Simulation summary

Compound & Space group & System & Method & Theoretical E$_{gap}$ [eV] & measured \\
\hline
CsRbTl2Hg2S4 & P2 & - & mTASK & 3.4 & - \\
Cl$_{6}$PbPd & R$\bar{3}$m, No. 166 & - & DD-r²SCANH & 2.2 & - \\
Br$_{2}$I$_{2}$MnPb & C2/m, No. 12 & - & PBEsol+SOC & 1.3 & - \\
2H-tungsten(IV) selenide & - & under +2.4% shear between [11$\bar{2}$0] and [1$\bar{1}$00] & r²SCAN+D3(BJ) & 1.1 & unstrained WSe2 (2H, P63/mmc): band gap = 1.2 eV \\
Rb2HfCl2Br4 & C2/m & - & hybrid DFT (HSE06) & 4.4 & - \\
HgNa$_{2}$Se$_{2}$ & I4/mmm, No. 139 & - & hybrid DFT (HSE06) & 2.0 & - \\
palladium (Pd) & Fm$\bar{3}$m, No. 225 & (111) biaxial strain, ε = +0.75% & optB86b-vdW & 0.0 & unstrained Pd (Fm-3m): band gap = 0 eV (a metal, no gap) \\
BeC$_{4}$Mg & Cmmm, No. 65 & - & DD-r²SCANH & 3.9 & - \\
BiBr$_{3}$Cl$_{3}$HgRb & P1, No. 1 & - & hybrid DFT (HSE06) & 3.7 & - \\
PSSe$_{2}$Zn & P$\bar{1}$, No. 2 & - & r²SCAN+D3(BJ) & 1.9 & - \\
At$_{4}$CdZn & P2/m, No. 10 & - & HSE06+D3 & 2.1 & - \\
Mg$_{3}$MoP$_{4}$ & Pmn2$_{1}$, No. 31 & - & optB86b-vdW & 0.7 & - \\
AsNiSc & F$\bar{4}$3m, No. 216 & (001) biaxial strain, ε = -1.5% & hybrid DFT (HSE06) & 0.7 & - \\
Pt$_{2}$Ta & Cmcm, No. 63 & under +3% shear between [001] and [100] & DFT-PBEsol & 0.0 & - \\
Li3TaSe2Te2 & Cmm2 & +0.75% uniaxial strain along [010] & hybrid DFT (HSE06) & 2.8 & - \\
Cs2LaLuS4 & P-3m1 & - & hybrid DFT (HSE06) & 3.1 & - \\
Sb$_{2}$ScV$_{2}$Zr & I4mm, No. 107 & - & HSE12s & 0.0 & - \\
KNa$_{2}$P & Fm$\bar{3}$m, No. 225 & - & WC & 1.0 & - \\
Cu$_{2}$STe$_{2}$ & C2/m, No. 12 & - & N12 & 0.0 & - \\
AgIn$_{4}$LaMg & P4/mmm, No. 123 & - & HSE12s & 0.0 & - \\
N$_{6}$Nb$_{5}$Ti & R32, No. 155 & - & hybrid DFT (HSE06) & 0.0 & - \\
S$_{5}$SnTeZr$_{2}$ & P1, No. 1 & - & DFT (LDA) & 0.0 & - \\
AgC$_{2}$Hf$_{4}$S & P$\bar{6}$m2, No. 187 & - & optB88-vdW & 0.0 & - \\
MgO$_{5}$Si$_{2}$ & Cmcm, No. 63 & constrained to the MgTi$_{2}$O$_{5}$ lattice & HLE17 & 3.2 & - \\
AsGa$_{4}$PSb$_{2}$ & P3m1, No. 156 & constrained to the In$_{4}$PAsSb$_{2}$ lattice & hybrid DFT (HSE06) & 0.0 & - \\
Au$_{2}$O$_{5}$Sc$_{2}$Se$_{2}$Sr$_{3}$ & I4/mmm, No. 139 & - & DFT (LDA) & 0.4 & - \\
AgCo$_{2}$Hf & P4/mmm, No. 123 & - & r²SCAN+SOC & 0.0 & - \\
Ga3AlSbAs3 & Amm2 & - & evGW@r²SCAN & 0.9 & - \\
Al$_{2}$GaP$_{2}$Sb & Imm2, No. 44 & constrained to the GaAl$_{2}$P$_{2}$As lattice & vdW-DF-C09 & 0.7 & - \\
MgRh$_{4}$Zn$_{3}$Zr$_{4}$ & I4mm, No. 107 & ε = -2.4% along [001], all other strain components zero & hybrid DFT (HSE06) & 0.0 & - \\
MoPdTa$_{2}$ & Fm$\bar{3}$m, No. 225 & - & hybrid DFT (HSE06) & 0.0 & - \\
Sc4Se3STe2 & C2 & +2% biaxial strain in the (010) plane, other dimensions held & DFT-PBEsol & 0.6 & - \\